Formula, Symmetry, System, Theory, Remark, Static ε_r, measured
MgCdS₂, R-3m, -, DFT (PBE), -, 24.9, -
Sr2HfSnO6, Fm-3m, on the lattice of Sr2HfGeO6, r2SCAN+D3(BJ)-ATM, -, 28.3, -
2H delafossite YCuO₂, -, at 3 GPa, DFT (PBE), -, 10.8, -
delafossite copper aluminum oxide, R-3m, -, DFT (PBE), -, 9.6, "static permittivity = 9.3 (single crystal, in the basal plane, infrared reflectance and fringe fit)"
cubic aluminum phosphide, -, +0.5% biaxial strain in the (110) plane, DFT (PBEsol), -, 10.6, unstrained AlP (F-43m): static permittivity = 9.83
YInAlN₃, P3m1, -, DFT (PBEsol), -, 40.1, -
MgZnO₂, Pmn2₁, "+1.6% biaxial strain in the (001) plane, other dimensions held", DFT (PBE), -, 8.3, -
NaCl-type lithium bromide, -, +1.8% shear strain between [001] and [110], r2SCAN meta-GGA, -, 14.3, "unstrained LiBr (NaCl type, Fm-3m): static permittivity = 13.2 (infrared reflectivity oscillator fit)"
hexagonal zinc sulfide, -, -, DFT (PBEsol), -, 8.8, "ZnS (F-43m): static permittivity = 8.9 (300 K, oscillator fit to infrared reflectivity)"
Pb₂ZrHfO₆, Cm, -, DFT (PBE), -, 50.8, -
YScGaN₃, P3m1, -, DFT (PBE), -, 59.1, -
ScAlN₂, C2/m, -, DFT (PBEsol), -, 18.9, -
KRbSn₂O₃, R-3m, "+1.6% biaxial strain in the (0001) plane, other dimensions held", DFT-LDA, doubtful, 13.8, -
cubic strontium stannate, -, -, DFT (PBEsol), -, 78.4, "SrSnO3 (perovskite, Pnma): static permittivity = 18 (ceramic, 293 K, at 1 MHz)"
LaYO3, P3m1, -, DFT-LDA, -, 20.3, "LaYO3 (Pnma): static permittivity = 29 (film, La2O3 and Y2O3 combined 1:1)"
YGaAl₂N₄, P-42m, on the lattice of InGaAl2N4, DFT (PBEsol), -, 10.6, -